First-principles data

- La₂TiWS₆ (P2₁): r²SCAN+rVV10 calculated band gap 0.4 eV
- CaCd₇Al₄As₄S₈ (R3m): r²SCAN+rVV10 volume 24 Å³ per atom
- NiIn2SnO6 (P21/c): r²SCAN+U density 7.30 g/cm³
- V2CN (P63/mmc): DFT-r2SCAN shear modulus 206 GPa, Young's modulus 511 GPa
- ScCo₃Ge₃ (Pnma): DFT-r2SCAN volume 14 Å³ per atom
- BaMnO₂ (C2/c): DFT-r2SCAN volume 16 Å³ per atom
- BaLaMnF7 (P212121): r²SCAN+U formation energy -3.9 eV per atom
- ScS₂ (P4₂/nmc): r²SCAN+rVV10 density 3.09 g/cm³, energy above competing phases 289 meV/atom, cohesive energy 5.01 eV/atom, states at Fermi level 0.15 per eV per atom
- Ti₂NiB₃(1 9 0) (Cmcm), NSP calculation: DFT-r2SCAN surface energy 3.0 J/m²
- Bi₂O₃ (P6₃mc): DFT-r2SCAN formation energy -1.2 eV per atom [observed: Bi2O3 (P21/c): formation enthalpy -137.1 kcal/mol, or -1.189 eV/atom (291 K)]
- HfZnP (P3): r²SCAN+rVV10 density 8.89 g/cm³, cohesive energy 4.85 eV/atom, states at Fermi level 0.321 per eV per atom
- Bi₂O₂Se (I4/mmm): AFQMC on cohesion (with the RPA's size correction) cohesive energy by AFQMC 3.73 eV per atom, share of the cohesive energy that comes from correlation 71 %
- CoO (C2/m), transition: Curie: r²SCAN linear response, Monte Carlo Curie temperature by linear response 299 K
- Ru₃Si (P4/mmm): DFT-HSE06 calculated band gap 0.0 eV
- W2B (I4/mcm): DFT-PBEsol volume 12 Å³ per atom [observed: volume 12.26 Å³/atom (diffraction)]
- α-Co₂Si: DFT-r2SCAN density 7.74 g/cm³, cohesive energy 5.02 eV/atom, states at Fermi level 0.473 per eV per atom [observed: density 7.28 g/cm³ (273 K)]
- Fe₄O₅ (C2): DFT-HSE06 mean altermagnetic splitting in HSE06 0.043 eV
- NiCr₃O₆ (R3): DFT-HSE06 largest atomic moment 2.42 μB, magnetisation 0.00 T, lead of parallel spins over the best other order -26 meV per magnetic atom
- CaVSiO4F (C2/c): r²SCAN+U net magnetic moment 0.0 μB per atom
- Sr₂CoPdO₄ (Pmn2₁): r²SCAN+U formation energy -2.0 eV per atom
- Zr2AgB3 (P-3m1): DFT-r2SCAN calculated band gap 0.0 eV
- Fe21Ti9O40 (P1): r²SCAN+U volume 11 Å³ per atom
- AlB4O7(OH) (Pmmn): DFT-HSE06 calculated band gap 7.3 eV
- SrSnNbN₃ (P2₁/c): r²SCAN+rVV10 density 5.86 g/cm³, energy above competing phases -24 meV/atom, cohesive energy 5.38 eV/atom